DFT results

r²SCAN+rVV10 run on Cs4CdBi2 [R-3m] finished: theoretical smallest valence-to-conduction band separation at the same k-point = 0.92 eV
DFT-HSE06 run on NaY2NbO6 [P21/c] finished: theoretical smallest valence-to-conduction band separation at the same k-point = 5.32 eV
r²SCAN+rVV10 run on TaI5 (tantalum pentaiodide) [C2/m] finished: theoretical smallest valence-to-conduction band separation at the same k-point = 1.34 eV
DFT-r2SCAN run on kalsilite (KAlSiO4) [P63] finished: theoretical smallest valence-to-conduction band separation at the same k-point = 5.30 eV
DFT-HSE06 run on AuTaN2 [R-3m] finished: theoretical smallest valence-to-conduction band separation at the same k-point = 0.93 eV
DFT-PBE run on KCa2IO6 [P-31m] finished: theoretical smallest valence-to-conduction band separation at the same k-point = 2.69 eV
DFT-r2SCAN run on K2SrP4O12 [I-4] finished: theoretical smallest valence-to-conduction band separation at the same k-point = 6.61 eV
DFT-HSE06 run on Ba3Ge4C2 [Ibam] finished: theoretical smallest valence-to-conduction band separation at the same k-point = 0.70 eV
DFT-PBE run on BiVO4 (bismuth vanadate) [P21/m] finished: theoretical smallest valence-to-conduction band separation at the same k-point = 1.47 eV
DFT-HSE06 run on Li2YScO4 [P4122] finished: theoretical smallest valence-to-conduction band separation at the same k-point = 6.04 eV
DFT-HSE06 run on PbSiO3 (lead metasilicate) [P212121] finished: theoretical smallest valence-to-conduction band separation at the same k-point = 4.80 eV
DFT-r2SCAN run on SrLaAlO4 (strontium lanthanum aluminate) [I4mm] finished: theoretical smallest valence-to-conduction band separation at the same k-point = 3.73 eV
DFT-HSE06 run on CaSiN2 (calcium silicon nitride) [P41212] finished: theoretical smallest valence-to-conduction band separation at the same k-point = 4.45 eV [expt.: CaSiN2 (Pbca): optical gap 4.5 eV (at an unstated temperature, by diffuse reflectance)]
DFT-HSE06 run on Ca2Lu2O5 [C2/m] finished: theoretical smallest valence-to-conduction band separation at the same k-point = 5.68 eV
DFT-HSE06 run on Cs2KYBr6 [P21/c] finished: theoretical smallest valence-to-conduction band separation at the same k-point = 5.49 eV
DFT-HSE06 run on Cs2SrGe4 [R3] finished: theoretical smallest valence-to-conduction band separation at the same k-point = 1.94 eV, crystal density = 4.43 g/cc
DFT-HSE06 run on TlZnCl3 [Cmcm] finished: theoretical smallest valence-to-conduction band separation at the same k-point = 4.59 eV
DFT-HSE06 run on CuGaBr4 [P-42c] finished: theoretical smallest valence-to-conduction band separation at the same k-point = 2.97 eV
DFT-PBE run on KCuO [Cmcm] finished: theoretical smallest valence-to-conduction band separation at the same k-point = 1.22 eV
DFT-HSE06 run on Sr2Co2O5 [Pmc21] finished: theoretical smallest valence-to-conduction band separation at the same k-point = 2.69 eV, crystal density = 5.18 g/cc
r²SCANh run on CaC2-type barium carbide finished: theoretical smallest valence-to-conduction band separation at the same k-point = 3.38 eV, crystal density = 3.87 g/cc [expt.: density 3.895 g/cm³ (tetragonal, X-ray)]
r²SCAN+U run on A-site-ordered perovskite NdCu3Fe4O12 (remark: 4f levels left out) finished: theoretical smallest valence-to-conduction band separation at the same k-point = 1.02 eV
HSEsol run on Cs2BaSnI6 [P4/mmm] finished: theoretical smallest valence-to-conduction band separation at the same k-point = 1.56 eV, crystal density = 4.02 g/cc
DFT-HSE06 run on LiHS [C2] finished: theoretical smallest valence-to-conduction band separation at the same k-point = 4.94 eV
HSEsol run on LiInSe2 [P-3m1] finished: theoretical smallest valence-to-conduction band separation at the same k-point = 2.50 eV, crystal density = 5.54 g/cc, energy above the lowest-energy combination of other phases = 59 meV atom⁻¹ [expt.: LiInSe2 (Pna21): band gap 2.83 eV (298 K); LiInSe2 (orthorhombic, Pna21): density 4.47 g/cm³]
r²SCAN+U+rVV10 run on MnF2 (manganese(II) fluoride) [Pa-3] finished: theoretical smallest valence-to-conduction band separation at the same k-point = 3.46 eV [expt.: MnF2 (rutile, P42/mnm): band gap 9.0 eV]
DFT-HSE06 run on Cs2NaTaS4 [P21/m] finished: theoretical smallest valence-to-conduction band separation at the same k-point = 3.84 eV
r²SCAN+U run on Na2NiPdF6 [P21/c] finished: theoretical smallest valence-to-conduction band separation at the same k-point = 2.48 eV
DFT-HSE06 run on NaNbNi2Sb2 [I-42d] finished: theoretical smallest valence-to-conduction band separation at the same k-point = 0.98 eV
DFT-HSE06 run on CsNbN2 [I-42d] finished: theoretical smallest valence-to-conduction band separation at the same k-point = 2.76 eV
DFT-HSE06 run on IrI3 (iridium(III) iodide) [C2/m] finished: theoretical smallest valence-to-conduction band separation at the same k-point = 2.30 eV
DFT-HSE06 run on Rb2HfBr6 [P-3m1] finished: theoretical smallest valence-to-conduction band separation at the same k-point = 4.26 eV